First-principles data

Formula & Symmetry & Case & Theory & Remark & Result & experiment \\
\hline
CoGa$_{2}$Al$_{6}$ (0 0 1) & Immm & 12.5 Å thick film & DFT-HSE06 & - & computed energy gap 0.00 eV & - \\
WRh (1 0 1) & P4/mmm & 11.2 Å thick film & DFT-PBEsol & - & E$_{vac}$ − E$_{F}$ 5.25 eV & - \\
BiSb$_{3}$Te$_{6}$ & P2$_{1}$/m & - & DFT-PBEsol & - & cell parameter a 12.57 Å; unit cell dimension b 4.261 Å; cell length c 13.06 Å; mass per unit volume 6.699 g/cm³; mean distance to the closest neighbouring atom 2.944 Å; cell angle beta (conventional cell) 108.2 deg & - \\
Mg$_{5}$Pt$_{6}$In (0 0 1) & Immm & 6.3 Å thick film & DFT (LDA) & - & E$_{vac}$ − E$_{F}$ 4.27 eV & - \\
Cu2InAlO4 & Pmma & neutral Al vacancy, 32-atom cell, from the pure elements & DFT-PBEsol & - & defect formation enthalpy ΔH$_{f}$ 9.25 eV & - \\
Ti$_{6}$Ga$_{2}$O & Fm$\bar{3}$m & - & DFT-r2SCAN & - & mean atomic volume 14.7 A^3/atom & - \\
Au$_{2}$InSb & Pm & - & PET-OMat-S (machine-learned potential) & doubtful: it relaxed to a cell whose proportions differ from the given one's by over 8% & ΔH$_{mix}$ relative to AuSb (P21/m) and AuIn (P21/m) 9.456 meV atom⁻¹ & - \\
LaPdZnGa2 & I-4m2 & - & DFT-HSE06 & - & computed energy gap 0.00 eV & - \\
Au$_{2}$CuSn & R3m & zinc-for-gold substitution (11-fold site), 3.85% Zn doping & TM & doubtful & electronic DOS in a window of about ±0.4 eV centered on the Fermi energy 0.297 states/eV per atom & - \\
MgAg$_{2}$Cu & - & (100)-oriented film, t$_{film}$ ≈ 10 Å, surface ∥ parent {110}_tet, Pd replacing the outermost Ag & vdW-DF & - & E$_{vac}$ − E$_{F}$ 3.86 eV & - \\
scheelite-type calcium molybdate & - & tantalum-for-calcium substitution, 1 in every 4 substituted & DFT-r2SCAN & - & cell length c 11.03 Å; average distance from the dopant site to its 8 nearest neighbors 2.132 Å; atomic volume change ΔΩ/Ω$_{0}$ -8.844 % & - \\
AgCu$_{4}$Zn$_{5}$ (1 1 0) & P4/mmm & 4.0 Å thick film & r2SCAN+D3(BJ)-ATM & - & surface energy γ 1.44 J m⁻² & - \\
GeSi$_{3}$ & Pmm2 & antimony-for-germanium substitution, 1 in every 8 substituted & DFT-r2SCAN & - & cell parameter a 3.875 Å; unit cell dimension b 6.407 Å; cell length c 6.766 Å; average distance from the dopant site to its 4 nearest neighbors 2.594 Å; atomic volume change ΔΩ/Ω$_{0}$ 1.500 % & - \\
Zr$_{2}$TaFe & P4mm & - & PET-OMat-S (machine-learned potential) & - & lowest zone-centre optic mode frequency (negative when imaginary) 78.10 cm⁻¹ & - \\
Cs2Li3GaO4 & Ibam & Ni substituting for Li (site 2 of 2), 1 in 12 & DFT-r2SCAN & - & substitutional energy 3.45 eV & - \\
SrAg2GaSi & - & (100) film, about 9 Å thick (on the ordered crystal's own axes), with Pd for the outermost Ag & DFT-HSE06 & - & computed energy gap 0.00 eV & - \\
NbCoB$_{2}$ & Pnma & - & DFT-r2SCAN & - & cell parameter a 5.912 Å; unit cell dimension b 3.155 Å; cell length c 8.134 Å & a = 6.057, b = 3.127, c = 8.215 Å (diffraction, on the paper's own axes) \\
Sn$_{2}$S$_{3}$Te & - & phosphorus-for-sulfur substitution (site 2 of 3) in a sheet, 1 in every 18 substituted & DFT-r2SCAN & - & substitutional energy 1.78 eV & - \\
LiBaGaP$_{2}$ (0 0 1) & C2/m & 8.3 Å thick film & DFT-PBEsol & - & CBM depth below vacuum 2.48 eV & - \\
Ir$_{8}$Pd (0 0 1) & I4/mmm & 7.7 Å thick film & DFT-r2SCAN & - & electronic DOS in a window of about ±0.2 eV centered on the Fermi energy 1.315 states/eV per atom & - \\
L12 CrPt$_{3}$ & - & tin-for-platinum substitution, 1 in every 24 substituted & PBEsol+DMFT & - & largest local d moment surviving at long times in the paramagnet 3.463 μB; largest instantaneous d-shell magnetic moment 3.717 μB & - \\
RaCrS$_{2}$ (1 0 0) & P4/nmm & 9.2 Å thick film & DFT-HSE06 & doubtful & CBM depth below vacuum 2.69 eV & - \\
Sc4PtNi2Au & R-3m & (10-10) surface, 3.9 Å film & DFT-PBEsol & - & surface energy γ 1.55 J m⁻² & - \\
CaAu$_{8}$Al$_{4}$ & C2/m & germanium-for-aluminum substitution, 1 in every 8 substituted & DFT-r2SCAN & - & cell parameter a 10.69 Å; unit cell dimension b 9.115 Å; cell length c 5.580 Å; average distance from the dopant site to its 10 nearest neighbors 2.784 Å; atomic volume change ΔΩ/Ω$_{0}$ 0.705 % & - \\
RbCrC$_{2}$O$_{6}$ & R$\bar{3}$ & neutral carbon self-interstitial, 40-site supercell & DFT-HSE06 & - & computed widest gap in the density of states around E$_{F}$ 3.559 eV; computed energy separation between the highest filled and lowest empty states 3.559 eV; total spin magnetic moment of the cell 12 μB; highest spin moment of any atom 2.613 μB & - \\
V$_{2}$FeGa & Ama2 & - & DFT-PBEsol & - & bulk modulus B 212 GPa & - \\
Cs$_{4}$Sn$_{3}$PbBr$_{12}$ & I4/m & - & DFT-PBEsol & - & harmonic average of the effective mass of holes over crystal directions 0.093 m_0; ΔH$_{mix}$ relative to CsPbBr$_{3}$ (P4/mbm) and CsSnBr$_{3}$ (P4/mbm) 1.056 meV atom⁻¹ & - \\
AgCuZn2 & I-4m2 & - & r2SCAN+D4 & - & electronic DOS in a window of about ±0.4 eV centered on the Fermi energy 0.203 states/eV per atom & - \\
PdWP$_{2}$ & P6$_{3}$/mmc & bismuth-for-phosphorus substitution, 1 in every 16 substituted & DFT-r2SCAN & - & electronic DOS in a window of about ±0.4 eV centered on the Fermi energy 0.297 states/eV per atom & - \\
Sn$_{6}$Si$_{3}$Ge & Cm & - & DFT-PBEsol & - & ΔH$_{mix}$ relative to Sn$_{3}$Si$_{2}$ (Imm2) and Sn$_{3}$Ge$_{2}$ (Imm2) 1.094 meV atom⁻¹ & - \\
HfSnPtS$_{6}$ & - & antimony-for-platinum substitution in a sheet, 1 in every 4 substituted & DFT (LDA) & doubtful & E$_{vac}$ − E$_{F}$ 5.97 eV & - \\
CdBe2SeS2 & Cc & - & DFT-PBEsol & - & E$_{form}$ -0.81 eV atom⁻¹ & - \\